DFT results

| formula | symmetry | system | method | remark | result | measured |
|---|---|---|---|---|---|---|
| Cu2Ag2In3Sn | Pmm2 | - | r²SCAN | doubtful: it includes the strain energy of another functional's geometry | E<sub>mix</sub> (ref. Cu<sub>4</sub>In<sub>3</sub>Sn and Ag<sub>4</sub>In<sub>3</sub>Sn, both Pmm2) 31.66 meV atom⁻¹ | - |
| W<sub>5</sub>Mo | Cmmm | (010) facet, d<sub>slab</sub> = 9.0 Å | rSCAN | doubtful: it includes the strain energy of another functional's geometry | γ<sub>surf</sub> 3.38 J/m² | - |
| In4GaAs5 | R3m | (11-20) surface, 8.5 Å film | PBEsol | - | theoretical direct band gap 0.898 eV | In0.8Ga0.2As (alloy, zinc blende, F-43m): band gap 0.56 eV (film, 77 K, photoluminescence) |
| Sn<sub>2</sub>Ge<sub>3</sub>SeTe<sub>4</sub> | Cm | (010) facet, d<sub>slab</sub> = 8.5 Å | HSE06 | doubtful: the k-mesh, or the interpolation on it, may be too coarse | theoretical band gap E<sub>g</sub> 0.97 eV | - |
| Hg<sub>4</sub>SeS<sub>3</sub> | P-43m | - | HSE06 | - | theoretical band gap E<sub>g</sub> 0.30 eV | - |
| RhCuAl2 | Pmm2 | neutral Rh-on-Al antisite (next to 6 Cu and 2 Rh), 24-atom cell | PBEsol | - | avg. 1NN radial relaxation around the defect (+ outward, − inward) 0.105 Å; largest displacement magnitude among host-lattice atoms 0.216 Å | - |
| Al2S3 | R-3c | - | WC | - | bulk modulus 101 GPa | - |
| A15 Zr<sub>3</sub>Au | Pm-3n | - | PBEsol | - | unit-cell parameter a 5.450 Å; calculated density 9.655 g/cm^3; mean nearest-neighbour (NN) spacing 2.805 Å; average distance between Zr and its 14 nearest neighbours 3.167 Å | a = 5.482 Å (A15) |
| Pb<sub>5</sub>Se<sub>3</sub>Te<sub>2</sub> | C2/m | (100) facet, d<sub>slab</sub> = 6.4 Å | PBEsol | - | theoretical band gap E<sub>g</sub> 0.79 eV | - |
| TiMo<sub>3</sub>N<sub>4</sub> | P-6m2 | - | PBEsol | - | unit-cell parameter a 2.827 Å; c lattice constant 11.23 Å | - |
| Fe<sub>2</sub>CoNi | Pmmm | (110) facet, d<sub>slab</sub> = 4.0 Å | r²SCAN | - | vacuum work function 4.89 eV | - |
| In<sub>6</sub>P<sub>3</sub>SbAs<sub>2</sub> | P31m | (10-10) facet, d<sub>slab</sub> = 19.2 Å | HSE06+D3(BJ)-ATM | - | EA 3.95 eV | - |
| FeB (iron monoboride) | Cmcm | (001) facet, d<sub>slab</sub> = 4.4 Å | PBEsol | - | net magnetic moment μ 0.77 μ_B/atom | - |
| Ti<sub>3</sub>AlO<sub>6</sub> | R3 | - | RPBE | doubtful: it includes the strain energy of another functional's geometry | formation energy -2.65 eV/atom | - |
| HfTiN | Pmn2<sub>1</sub> | (100) facet, d<sub>slab</sub> = 4.7 Å | BLYP | doubtful: it includes the strain energy of another functional's geometry | γ<sub>surf</sub> 2.00 J/m² | - |
| ZrTiC<sub>2</sub> | P4/mmm | neutral C vacancy (VC) (next to 4 Ti and 2 Zr), supercell of 32 atoms | PBE | - | avg. 1NN radial relaxation around the defect (+ outward, − inward) 0.107 Å; largest displacement magnitude among host-lattice atoms 0.152 Å | - |
| corundum-type In2O3 | R-3c | (0001) surface, 7.3 Å film | PBEsol | - | γ<sub>surf</sub> 1.14 J/m² | - |
| CuAgGa<sub>2</sub>Se<sub>4</sub> | I-4 | Pd atom occupying a Cu lattice site (PdCu), on 1 of 4 sublattice sites | MACE-MPA-0 (machine-learned potential) | - | substitution energy E<sub>sub</sub> 0.54 eV | - |
| AlWMo | I4mm | (100) surface, 4.8 Å film | r²SCAN | - | mean nearest-neighbour (NN) spacing 2.573 Å; extent of the slab's atomic coordinates along the surface normal 3.360 Å; shortest interatomic contact 2.385 Å | - |
| NbMo | - | thin (010)-oriented layer, approximately 9 Å thick, {110} in cubic notation, with titanium replacing the outermost molybdenum | PBE | - | density of states within about 0.2 eV of the Fermi energy 1.425 states/eV per atom | - |
| Si<sub>6</sub>Ge<sub>2</sub>CSn<sub>3</sub> | Cm | - | r²SCAN | - | V/N 21.8 Å³/atom | - |
| Sc3InAlN5 | I4mm | (110) surface, 8.9 Å film | PBEsol | - | mean nearest-neighbour (NN) spacing 2.113 Å; extent of the slab's atomic coordinates along the surface normal 6.959 Å; shortest interatomic contact 1.974 Å | - |
| Ru<sub>2</sub>Pt<sub>2</sub>NiAl<sub>5</sub> | P4mm | neutral Al vacancy (VAl) (next to 6 Al, 4 Pt and 4 Ru), supercell of 40 atoms | PBE | - | avg. 1NN radial relaxation around the defect (+ outward, − inward) -0.025 Å; largest displacement magnitude among host-lattice atoms 0.073 Å | - |
| CdZnTe<sub>2</sub> | P-4m2 | neutral antisite Cd on the Te sublattice (CdTe), supercell of 32 atoms | HSE06@PBE | - | theoretical largest gap near E<sub>F</sub> 0.678 eV; theoretical energy of the lowest unoccupied state relative to the highest occupied state 0.678 eV | - |